Simulation summary

We ran SG4 on Ag2HgSiSe4 (I-42m) and found that its volume is 25.1 Å³/atom.
When Hf$_{4}$PdGa (I422, No. 97) is calculated with HSE06, the volume is 19.8 Å³/atom.
We ran LDA on rock-salt TiN (under biaxial strain of +1.2% in the (111) plane) and found that its volume is 9.3 Å³/atom. Measurements on unstrained TiN (Fm-3m) find a volume of 9.51 Å³/atom (diffraction).
We ran PBEsol on ordered Mg$_{0.75}$Zn$_{0.25}$S$_{0.75}$Se$_{0.25}$ (P3m1, No. 156) and found that its volume is 22.5 Å³/atom.
We ran r2SCAN on YMo5 (P4/mmm) and found that its volume is 17.4 Å³/atom.
We ran HSE06 on ordered La$_{3}$P$_{2}$Se$_{0.5}$S$_{0.5}$ (C2/m, No. 12) and found that its volume is 27.3 Å³/atom.
We ran PET-OMat-S (machine-learned potential) on Mo$_{2}$WRu$_{3}$Ni$_{6}$ (C2/m, No. 12) (under biaxial strain of -3.6% in the (001) plane) and found that its volume is 12.1 Å³/atom.
We ran HSE06 on Ta$_{2}$CoNi$_{3}$ (R-3m, No. 166) and found that its volume is 12.5 Å³/atom.
We ran r2SCAN on Ba2SiO4 (I4/mmm) and found that its volume is 14.0 Å³/atom. As measured, Ba2SiO4 (Pnma) has a volume of 15.84 Å³/atom (diffraction).
When TiVC (Cm, No. 8) is calculated with r2SCAN, the volume is 11.8 Å³/atom.
We ran vdW-DF2 on YLu$_{3}$S$_{8}$ (P1, No. 1) and found that its volume is 23.6 Å³/atom.
We ran GAM on BaY$_{2}$O$_{4}$ (Fd-3m, No. 227) and found that its volume is 18.1 Å³/atom.